- tetragonal CuIrMg4 (space group #123): DFT (r2SCAN) a-axis lattice constant 3.208 angstrom, length of lattice vector c 9.899 angstrom, crystallographic density D_x 5.755 g/cm^3, average nearest-neighbor distance 2.691 angstrom, minimum distance between any two atoms 2.669 angstrom
- orthorhombic Zn4AgLa2Ge3 (space group #21), Sn_{Ge} defect (4-fold site), on 1 of 9 sublattice sites: DFT (r2SCAN) a-axis lattice constant 6.130 angstrom, length of lattice vector b 6.134 angstrom, length of lattice vector c 10.63 angstrom, doped-site bond distance d_avg, averaged over the 4 nearest neighbours 2.687 angstrom, change in cell volume per atom 1.187 %
- θ-Al2O3 (space group C2/m): hybrid DFT (HSE06) a-axis lattice constant 11.80 angstrom, length of lattice vector b 2.908 angstrom, length of lattice vector c 5.614 angstrom [measured: a = 11.854, b = 2.904, c = 5.622 Å (neutron powder diffraction, on the paper's own axes)]
- triclinic In2Pt2Sr (space group #2): DFT (r2SCAN) a-axis lattice constant 4.604 angstrom, length of lattice vector b 4.874 angstrom, length of lattice vector c 10.47 angstrom
- monoclinic ordered In0.25Al0.75As0.75Sb0.25 (space group #6): DFT (r2SCAN) a-axis lattice constant 5.899 angstrom, length of lattice vector b 4.173 angstrom, length of lattice vector c 8.343 angstrom
- trigonal Sn8Cu3Au5 (space group #164), Si_{Sn} defect (site 4 of 4), on 1 of 24 sublattice sites: DFT (r2SCAN) a-axis lattice constant 4.264 angstrom, length of lattice vector c 21.39 angstrom, doped-site bond distance d_avg, averaged over the 6 nearest neighbours 2.620 angstrom, change in cell volume per atom -0.945 %
- monoclinic Pb5MgSSe5 (space group #10), P_{Se} defect (next to 6 Pb), on 1 of 10 sublattice sites: DFT (r2SCAN) a-axis lattice constant 7.361 angstrom, length of lattice vector b 4.223 angstrom, length of lattice vector c 10.44 angstrom, doped-site bond distance d_avg, averaged over the 6 nearest neighbours 2.923 angstrom, change in cell volume per atom -1.893 %
- hexagonal Cr3Nb2Si (space group #194), Ta_{Nb} defect, 8.33% Ta doping: DFT (r2SCAN) a-axis lattice constant 4.831 angstrom, length of lattice vector c 8.119 angstrom, doped-site bond distance d_avg, averaged over the 16 nearest neighbours 2.886 angstrom, change in cell volume per atom -0.059 %
- monoclinic Hg2MgSTe2 (space group #8): DFT (PBEsol) a-axis lattice constant 7.648 angstrom, length of lattice vector b 4.434 angstrom, length of lattice vector c 10.80 angstrom, crystallographic density D_x 6.463 g/cm^3, average nearest-neighbor distance 2.675 angstrom, average nearest-neighbor distance around Te (CN = 4) 2.782 angstrom
- orthorhombic CuRhTi6 (space group #69), Ag_{Cu} defect, on 1 of 4 sublattice sites: DFT (r2SCAN) a-axis lattice constant 6.091 angstrom, length of lattice vector b 6.088 angstrom, length of lattice vector c 13.68 angstrom, doped-site bond distance d_avg, averaged over the 8 nearest neighbours 2.739 angstrom, change in cell volume per atom 0.994 %
- rhombohedral BiHfTe (space group #166): r2SCAN+D3(BJ) a-axis lattice constant 3.750 angstrom, length of lattice vector c 43.73 angstrom, crystallographic density D_x 9.636 g/cm^3, average nearest-neighbor distance 2.903 angstrom, mean interlayer distance 7.288 angstrom
- cubic InCuNiHf (space group #216), Sc_{Hf} defect, on 1 of 8 sublattice sites: DFT (r2SCAN) a-axis lattice constant 6.283 angstrom, doped-site bond distance d_avg, averaged over the 8 nearest neighbours 2.758 angstrom, change in cell volume per atom 0.173 %
- rhombohedral SrRaBr4 (space group #166): DFT (r2SCAN) a-axis lattice constant 5.433 angstrom, length of lattice vector c 26.38 angstrom
- monoclinic TaHfS2Se2 (space group #12), Br_{S} defect, on 1 of 12 sublattice sites: r2SCAN+D3(BJ) a-axis lattice constant 13.63 angstrom, length of lattice vector b 3.547 angstrom, length of lattice vector c 6.185 angstrom, doped-site bond distance d_avg, averaged over the 3 nearest neighbours 2.837 angstrom, change in cell volume per atom 1.101 %
- Sc5As2Se2 (space group Cmce), V substituting for Sc (next to 4 As and 2 Se), 1 in 20: DFT (r2SCAN) a-axis lattice constant 13.47 angstrom, length of lattice vector b 7.185 angstrom, length of lattice vector c 7.190 angstrom, doped-site bond distance d_avg, averaged over the 6 nearest neighbours 2.697 angstrom, change in cell volume per atom -1.304 %
- rhombohedral BiAlCdTe (space group #160), Se_{Te} defect, on 1 of 7 sublattice sites: DFT (r2SCAN) a-axis lattice constant 4.529 angstrom, length of lattice vector c 22.36 angstrom, doped-site bond distance d_avg, averaged over the 4 nearest neighbours 2.650 angstrom, change in cell volume per atom -1.433 %
- trigonal ordered AlAs0.125Sb0.875 (space group #156): DFT (r2SCAN) a-axis lattice constant 4.314 angstrom, length of lattice vector c 28.42 angstrom
- tetragonal NiPd2Pt2Co3 (space group #115): DFT (r2SCAN) a-axis lattice constant 3.824 angstrom, length of lattice vector c 7.226 angstrom
- rhombohedral Pd4Mg3Sb (space group #166), Ga_{Sb} defect, on 1 of 4 sublattice sites: DFT (r2SCAN) a-axis lattice constant 4.500 angstrom, length of lattice vector c 22.04 angstrom, doped-site bond distance d_avg, averaged over the 8 nearest neighbours 2.670 angstrom, change in cell volume per atom -1.654 %
- orthorhombic AuPdLa2Mg4 (space group #38), Cu_{Au} defect, on 1 of 4 sublattice sites: DFT (r2SCAN) a-axis lattice constant 8.237 angstrom, length of lattice vector b 4.473 angstrom, length of lattice vector c 10.47 angstrom, doped-site bond distance d_avg, averaged over the 9 nearest neighbours 2.911 angstrom, change in cell volume per atom -0.663 %
- Sc5ZrAu4 (space group P4/mmm): DFT (r2SCAN) a-axis lattice constant 3.337 angstrom, length of lattice vector c 18.20 angstrom, crystallographic density D_x 9.044 g/cm^3, average nearest-neighbor distance 2.950 angstrom, minimum distance between any two atoms 2.913 angstrom
- monoclinic Pb6S2SeTe3 (space group #5): hybrid DFT (HSE06) a-axis lattice constant 7.701 angstrom, length of lattice vector b 13.39 angstrom, length of lattice vector c 7.706 angstrom
- tetragonal SnAg2Mg (space group #123), Pb_{Sn} defect, on 1 of 8 sublattice sites: DFT (r2SCAN) a-axis lattice constant 4.295 angstrom, length of lattice vector c 4.232 angstrom, doped-site bond distance d_avg, averaged over the 12 nearest neighbours 3.061 angstrom, change in cell volume per atom 0.724 %
- LaRhSn2 (space group C2/m): DFT (r2SCAN) a-axis lattice constant 17.87 angstrom, length of lattice vector b 9.697 angstrom, length of lattice vector c 4.684 angstrom